When Ti$_{4}$MoWAl$_{6}$ (space group C2/m, #12) (under uniaxial strain of -0.8% in the [010] direction) is calculated with r2SCAN, the electronic DOS in a window of about ±0.4 eV centered on the Fermi energy is 0.594 states/eV per atom, the strain energy is 0.422 meV/atom and the σ (uniaxial, tension positive) is -0.986 GPa.
When MgZr3O (space group Pm-3m) is calculated with MS2 (remark: doubtful: it includes the strain energy of another functional's geometry), the formation energy is -1.08 eV per atom.
When Sr$_{2}$ZnCuAs$_{2}$ (space group P$\bar{6}$m2, #187) is calculated with r2SCAN, the mean atomic volume is 23.2 Å³ per atom.
When InAlPSb (space group Pmm2) (-1% biaxial strain in the (001) plane) is calculated with LDA, the strain energy is 1.499 meV/atom and the mean in-plane stress σ$_{∥}$ (positive = tensile) is -0.919 GPa.
We ran PBEsol on Mg$_{4}$CuAg (space group P4/mmm, #123) and found that its basal-plane ρ$_{e}$-ph at 300 K is 4.582 uOhm cm, its phonon contribution to the c-axis resistivity at 300 K is 5.173 uOhm cm, its e-ph coupling constant is 0.227 and its electron mean free path at 300 K is 23.98 nm.
We ran r2SCAN on Ca$_{2}$AgAu$_{5}$Ga$_{4}$ (space group Immm, #71) and found that its electronic DOS in a window of about ±0.4 eV centered on the Fermi energy is 0.324 states/eV per atom, its Γ-point frequency of the computational cell's topmost phonon branch is 227.0 cm⁻¹ and its CaAg$_{3}$Ga$_{2}$–CaAu$_{3}$Ga$_{2}$ mixing energy (Cmmm endmembers as reference) is -12.96 meV/atom.
When MgY$_{2}$Rh$_{2}$ (space group Immm, #71) (P = 1.5 GPa) is calculated with optB88-vdW, the mean atomic volume is 20.7 Å³ per atom.
We ran PET-OMat-S (machine-learned potential) on B1 tantalum carbide (ε$_{biax}$ = +1.6% in the (110) plane) and found that its mean atomic volume is 11.4 Å³ per atom. When unstrained TaC (Fm-3m) is measured, the volume is 11.04 Å³/atom (diffraction).
When BeCdZn$_{2}$Se$_{4}$ (space group Pmm2, #25) is calculated with TASK, the hole eff. mass (directional harmonic avg.) is 0.377 m₀.
When Ru$_{3}$TiAl$_{2}$ (space group P$\bar{3}$m1, #164) is calculated with PET-OMAD-S (machine-learned potential), the formation energy is -0.72 eV per atom.
We ran PBEsol on Ga$_{2}$BiSbO$_{8}$ (space group Cmmm, #65) and found that its bulk modulus B is 180 GPa.
We ran r2SCAN+rVV10 on MoGaO3 (space group P21/m) (remark: not the ground state) and found that its total magnetic moment per atom is 0.60 μ_B/atom.
We ran r2SCAN on Hf$_{2}$Al (space group I4/mmm, #139) and found that its mass density is 10.58 g cm⁻³, its average nearest-neighbor distance ⟨d$_{NN}$⟩ is 2.930 Å, its lattice parameter a is 3.346 Å, its unit-cell edge length c is 10.76 Å and its mean distance d$_{avg}$ of the 8 nearest atoms from the Hf site is 2.990 Å. In the lab, Hf2Al (I4/mcm) shows a density of 10.283 g/cm³ (X-ray).
When HfPtNiSi2 (space group I-4m2) is calculated with PBEsol+DMFT, the largest long-lived d-shell local moment in the paramagnetic state is 0.126 μB, the maximum instantaneous local moment of a d shell is 0.970 μB and the quasi-particle mass in units of the bare band mass is 1.177.
When Mo$_{3}$Rh (space group Pm$\bar{3}$n, #223) (in the Nb$_{3}$Rh lattice) is calculated with PBEsol, the electronic DOS in a window of about ±0.2 eV centered on the Fermi energy is 1.494 states/eV per atom.
When Co$_{2}$AuIn (space group P4/mmm, #123) is calculated with PBEsol, the bulk modulus B is 171 GPa.
When MnRuAs$_{4}$ (space group P2/m, #10) is calculated with r2SCAN (remark: doubtful), the Hill-averaged shear modulus G$_{H}$ is 85.34 GPa, the Young's modulus (Voigt–Reuss–Hill average) is 203.4 GPa, the ν$_{VRH}$ is 0.192, the polycrystalline longitudinal sound velocity is 5.498 km s⁻¹, the S-wave velocity of the polycrystalline material is 3.396 km s⁻¹ and the θ$_{D}$ from the mean sound velocity is 433.4 K.
When In$_{4}$Al$_{3}$As$_{2}$Bi$_{5}$ (space group R3m, #160) is calculated with vdW-DF (remark: doubtful: it includes the strain energy of another functional's geometry), the formation energy is -0.05 eV per atom.
When Ca$_{4}$GeTe$_{5}$ (space group I4, #79) is calculated with optB88-vdW, the formation energy is -1.45 eV per atom.
We ran MACE-MPA-0 (machine-learned potential) on β-magnesium pyrovanadate (under uniaxial strain of -0.8% in the [100] direction) and found that its strain energy is 0.251 meV/atom and its σ (uniaxial, tension positive) is -0.776 GPa.
When lead zirconate (space group R$\bar{3}$, #148) is calculated with vdW-DF3-opt1, the computed minimum direct band gap is 3.608 eV.
We ran PBEsol on Ti$_{2}$Zn$_{2}$Sn (space group Cmmm, #65) and found that its mean atomic volume is 16.2 Å³ per atom.
When RhIn$_{2}$ (space group Fm$\bar{3}$m, #225) is calculated with WC (remark: without LO-TO splitting), the highest-frequency Γ mode without LO–TO splitting is 167 cm⁻¹.
When Ba$_{2}$Cd$_{3}$AgGe$_{4}$ (space group C222, #21) is calculated with PET-MAD-S 1.6 (machine-learned potential), the bulk modulus B is 51 GPa.
We ran r2SCAN on Zr$_{3}$Sb$_{2}$ (space group R$\bar{3}$m, #166) and found that its computed band gap is 0.00 eV. Measurements on Zr3Sb2 (phase not stated) find a band gap of 0 eV (a metal, no gap).
When CuHg$_{2}$InSe$_{4}$ (space group Cm, #8) is calculated with PBEsol (remark: without LO-TO splitting), the highest-frequency Γ mode without LO–TO splitting is 200 cm⁻¹.
When AgAu (space group Pmma, #51) is calculated with HSE06, the computed band gap is 0.00 eV.
We ran MGGAC on CsCdAs (space group P4/nmm) and found that its effective mass of electrons is 0.28 m₀.
When SrSnF$_{6}$ (space group P312, #149) is calculated with HSE06, the computed minimum direct band gap is 8.057 eV.
When TiNbNi$_{2}$Zn$_{2}$ (space group P$\bar{3}$m1, #164) is calculated with r2SCAN, the lattice parameter a is 4.254 Å, the unit-cell edge length c is 5.114 Å, the mass density is 8.057 g cm⁻³, the average nearest-neighbor distance ⟨d$_{NN}$⟩ is 2.490 Å, the minimum first-shell distance around Ti is 2.557 Å and the longest Ti–neighbour distance in the first coordination sphere is 2.779 Å.
We ran LDA on NaLiSn$_{2}$I$_{6}$ (space group R3, #146) and found that its hole eff. mass (directional harmonic avg.) is 0.386 m₀.
We ran HISS on Ba$_{4}$ZnCd$_{3}$Sn$_{4}$ (space group Imm2, #44) (remark: doubtful: the cell and its end members may not have kept one structure) and found that its BaZnSn–BaCdSn mixing energy (P63/mmc endmembers as reference) is 5.170 meV/atom.